Computed values

formula  symmetry  case  theory  average volume per atom [Å^3/atom]  experiment
Zn3Sb2  Pn-3m  -  PBEsol  24.4  -
Hf-Mo-Ga compound Hf6MoGa2  P-62m  -  PBEsol  19.4  -
Ti-Mo-Ru-Co compound Ti3MoRuCo  P4mm  biaxial ε_∥ = +0.5%, (001) plane  PBE  14.7  -
LaNbO4 (lanthanum niobate)  Cmmm  -  r2SCAN  14.8  LaNbO4 (C2/c): volume = 13.95 Å³/atom (diffraction)
FeB-type titanium monosilicide  -  pressurized to 5 GPa  PET-OMat-S (machine-learned potential)  14.5  -
CdZn5S5Se  P3m1  +1% biaxial strain in the (11-20) plane  PBE+D3  21.0  -
ordered Hf0.5Zr0.5N  P3m1  -  PET-OMAD-S (machine-learned potential)  11.5  -
ordered In0.5Ga0.5P  P3m1  biaxial ε_∥ = -1.5%, (10-10) plane  GFN1-xTB (tight binding)  23.7  -
ordered Cd0.6Zn0.4S  R3m  -  PET-OMat-S (machine-learned potential)  23.7  -
SnSi2Ge3  Imm2  -1% uniaxial strain along [010]  GFN1-xTB (tight binding)  24.3  -
Ag-Co-Al compound Ag2CoAl  P3m1  pressurized to 2.5 GPa  r2SCAN  14.8  -
ordered Mg0.6Zn0.4O  R-3m  -  SevenNet-l3i5 (machine-learned potential)  9.9  -
Mo2S2SeTe  P3m1  -  PBE+D3(BJ)  19.4  -
HfTaSi  Ima2  -  PBEsol  16.9  -
GaAlAsSb  P3m1  uniaxial [0001] strain of -1.6%  PET-OMAD-S (machine-learned potential)  25.4  -
CO2 (carbon dioxide)  P6_222  pressurized to 9 GPa  LDA  7.7  CO2 (Pa-3) at ambient pressure: volume = 14.82 Å³/atom (150 K, diffraction)